DFT results

Formula  Symmetry  Case  Method  Remark  Calculated electronic band gap [eV]  expt.
Nb2Mo2Co3  No. 156  -  HISS  -  0.0  -
La2ZnPtO6  No. 14  (010) surface plane, 5.7 Å thick film  r2SCAN  -  0.0  -
CaSn2S3  No. 139  -  HSE06  -  0.6  -
Bi3SbS6  -  thin film exposing the (110) face, ca. 8 Å thick, in the ordered crystal's own setting  HSEsol  -  1.2  -
Ga2AlSb3  Cmc21  (100) surface, 6.5 Å film  HSEsol  -  1.1  -
hafnium monosulfide  No. 109  -  HSE06  -  0.3  -
Li2CaI4  C2/m  -  HISS+SOC  -  5.2  -
Sc4FeTe  No. 15  (001) surface plane, 7.6 Å thick film  HSE06  -  0.0  -
Ba2NiH4  No. 139  -  PBE0  -  2.1  -
Rb2LiRhH6  No. 164  (11-20) surface plane, 8.9 Å thick film  HISS  -  3.9  -
AlB3As4  R3m  (11-20) surface, 7.0 Å film  PBEsol  -  0.5  -
Rb5Cl4I  No. 12  (110) surface plane, 13.4 Å thick film  r2SCAN  -  4.5  -
BaMnWO6  No. 149  (11-20) surface plane, 5.1 Å thick film  PBEsol+DMFT  -  1.6  -
SrBi2O6  No. 162  -  vdW-DF3-opt1  -  1.3  optical gap 2.0 eV (diffuse reflectance)
Ta2NbMo3  No. 123  (110) surface plane, 9.0 Å thick film  r²SCAN+SOC  -  0.0  -
HfNi4P2  No. 136  (001) surface plane, 8.8 Å thick film  r²SCAN+rVV10  -  0.0  -
CrRh2  No. 139  -  r²SCAN+rVV10  -  0.0  -
Ni2AgIn  No. 164  (10-10) surface plane, 5.8 Å thick film  HSE06  -  0.0  -
TiPdZnAl  F-43m  (110) surface, 10.9 Å film  r2SCAN  -  0.0  -
Y7Pt2Se2  No. 44  (010) surface plane, 22.6 Å thick film  PBEsol  -  0.0  -
Yb6O6SeS2  No. 162  -  HSE06  doubtful: two programs disagree under PBEsol; 4f levels left out  3.7  -
IrAg2CuAl4  No. 156  -  HSE06  -  0.0  -
InAlS2  No. 12  -  HSE06  -  0.0  -
SrCaAu2Zn2  No. 164  (11-20) surface plane, 4.5 Å thick film  HSE12s  -  0.0  -
Pt2Cu3  No. 84  -  HSE06  -  0.0  -
Mg5Pt2  No. 15  (001) surface plane, 11.2 Å thick film  HSE06  -  0.0  -
Rb2Al2Se3S  No. 6  -  HSE06  -  3.7  -
cobalt diselenide  No. 227  (001) surface plane, 7.2 Å thick film  r2SCAN  -  0.0  bulk CoSe2 (Pa-3): band gap 0 eV (a metal, no gap)
Ba2SbSnP  No. 11  -  HSEsol  -  0.4  -
zinc molybdate  No. 13  -  PBEsol  -  2.1  optical gap 3.17 eV (at an unstated temperature, by optical absorption, on a powder of microcrystals)
barium indate  No. 12  (001) surface plane, 5.9 Å thick film  HISS  -  3.3  Ba2In2O5 (Ima2): optical gap 2.94 eV (at an unstated temperature, by diffuse reflectance spectroscopy, on a polycrystal)
Cs4ZnCdSb2H2  No. 6  -  HSE06  -  2.0  -